{"formula": "tetragonal UFeAs₂ (100) surface", "sg": "P4/nmm, tetragonal", "case": "5.9 Å slab", "xc": "DFT (PBEsol)", "calculated E_gap [eV]": 0.00}
{"formula": "tetragonal TiWCu (100) surface", "sg": "P4/nmm, tetragonal", "case": "6.3 Å slab", "xc": "DFT (PBEsol)", "calculated E_gap [eV]": 0.00}
{"formula": "tetragonal ZrPd₅Ag₂ (100) surface", "sg": "I4/mmm, tetragonal", "case": "6.0 Å slab", "xc": "HSE12", "calculated E_gap [eV]": 0.00}
{"formula": "CoPd", "sg": "R-3m", "case": "(0001) surface, 8.4 Å film", "xc": "DFT (PBEsol)", "calculated E_gap [eV]": 0.00, "measured": "bulk Pd0.5Co0.5 (alloy): band gap = 0 eV (metallic, no gap)"}
{"formula": "rhombohedral La₄In₃ (10-10) surface", "sg": "R-3, rhombohedral", "case": "8.4 Å slab", "xc": "DFT-LDA", "calculated E_gap [eV]": 0.00}
{"formula": "La6RhSn2", "sg": "P-62m", "xc": "hybrid DFT (HSE06)", "calculated E_gap [eV]": 0.00}
{"formula": "monoclinic Y₄CuIn (010) surface", "sg": "P2₁/m, monoclinic", "case": "3.5 Å slab", "xc": "DFT (PBEsol)", "calculated E_gap [eV]": 0.00}
{"formula": "orthorhombic CsPbI₃", "sg": "Cmcm, orthorhombic", "xc": "DFT-LDA", "calculated E_gap [eV]": 2.26}
{"formula": "orthorhombic Hf₂ZrCoCu₂Al₃ (010) surface", "sg": "Amm2, orthorhombic", "case": "22.3 Å slab", "xc": "HSE12s", "calculated E_gap [eV]": 0.00}
{"formula": "monoclinic PbCdOCl₂ (010) surface", "sg": "P2₁/c, monoclinic", "case": "18.1 Å slab", "xc": "hybrid DFT (HSE06)", "calculated E_gap [eV]": 4.51}
{"formula": "monoclinic NiCo₂Se₄ (010) surface", "sg": "C2/m, monoclinic", "case": "3.5 Å slab", "xc": "PBEsol+DMFT", "calculated E_gap [eV]": 0.00}
{"formula": "monoclinic K₂CdSbH", "sg": "P2₁/m, monoclinic", "xc": "hybrid DFT (HSE06)", "calculated E_gap [eV]": 1.52}
{"formula": "RuPdGa2", "sg": "P4/mmm", "case": "(110) surface, 6.5 Å film", "xc": "hybrid DFT (HSE06)", "calculated E_gap [eV]": 0.00}
{"formula": "ScTlGeCl6", "case": "(11-20) film, about 10 Å thick (on the ordered crystal's own axes), with Br for the outermost Cl", "xc": "hybrid DFT (HSE06)", "calculated E_gap [eV]": 4.11}
{"formula": "monoclinic ordered Sc₀.₂In₀.₈N (010) surface", "sg": "Cm, monoclinic", "case": "7.0 Å slab", "xc": "HISS", "calculated E_gap [eV]": 2.13}
{"formula": "cubic Ti₃Cu₂O (001) surface", "sg": "P4₁32, cubic", "case": "5.0 Å slab", "xc": "vdW-DF-cx", "calculated E_gap [eV]": 0.00}
{"formula": "rhombohedral GaAlSe₃", "sg": "R3c, rhombohedral", "xc": "hybrid DFT (HSE06)", "calculated E_gap [eV]": 1.02}
{"formula": "tetragonal Nb₈Au (100) surface", "sg": "I4/mmm, tetragonal", "case": "9.7 Å slab", "xc": "hybrid DFT (HSE06)", "calculated E_gap [eV]": 0.00}
{"formula": "monoclinic WMo₂S₅Te", "sg": "Cm, monoclinic", "case": "sheet, 2L", "xc": "DFT (r2SCAN)", "calculated E_gap [eV]": 0.82}
{"formula": "orthorhombic LaCo₂Ga₅ (100) surface", "sg": "Immm, orthorhombic", "case": "9.9 Å slab", "xc": "hybrid DFT (HSE06)", "calculated E_gap [eV]": 0.00}
{"formula": "irarsite (IrAsS)", "sg": "P213", "xc": "hybrid DFT (HSE06)", "calculated E_gap [eV]": 2.50}
{"formula": "TiNb7", "sg": "I4/mmm", "case": "(100) surface, 4.6 Å film", "xc": "hybrid DFT (HSE06)", "calculated E_gap [eV]": 0.00, "measured": "bulk Nb0.875Ti0.125 (alloy, Im-3m): band gap = 0 eV (a metal, no gap)"}
{"formula": "monoclinic InSbSe", "sg": "Pm, monoclinic", "xc": "HISS", "calculated E_gap [eV]": 1.64}
{"formula": "monoclinic Ca₆SeTe₅ (010) surface", "sg": "C2/m, monoclinic", "case": "6.6 Å slab", "xc": "hybrid DFT (HSE06)", "calculated E_gap [eV]": 1.71}
{"formula": "La₃B₂N₄", "case": "(100) film, thickness t ≈ 7 Å", "xc": "DFT (PBEsol)", "calculated E_gap [eV]": 0.00}
{"formula": "monoclinic Pb₂HgO₂Cl₂ (110) surface", "sg": "C2/m, monoclinic", "case": "11.0 Å slab", "xc": "HSE03", "calculated E_gap [eV]": 3.28}
{"formula": "In3Al2P5", "sg": "Cm", "xc": "hybrid DFT (HSE06)", "calculated E_gap [eV]": 2.07, "measured": "In3Al2P5 (alloy, P63mc): band gap = 2.23 eV (nanostructure, 300 K, photoluminescence)"}
{"formula": "tetragonal BaMg₂As₂ (100) surface", "sg": "I4/mmm, tetragonal", "case": "12.9 Å slab", "xc": "HISS+SOC", "calculated E_gap [eV]": 1.05}
{"formula": "LaCoC", "sg": "P21/c", "case": "(010) surface, 12.5 Å film", "xc": "HSE12s+SOC", "calculated E_gap [eV]": 0.00}
{"formula": "HfSeTe", "sg": "Pm", "case": "sheet, 2 layers", "xc": "HSE12s", "remark": "doubtful", "calculated E_gap [eV]": 0.35}
{"formula": "Y2ScGa6", "sg": "P6/mmm", "xc": "hybrid DFT (HSE06)", "calculated E_gap [eV]": 0.00}
{"formula": "orthorhombic Hf₂N (001) surface", "sg": "Pnnm, orthorhombic", "case": "6.4 Å slab", "xc": "optB88-vdW", "calculated E_gap [eV]": 0.00}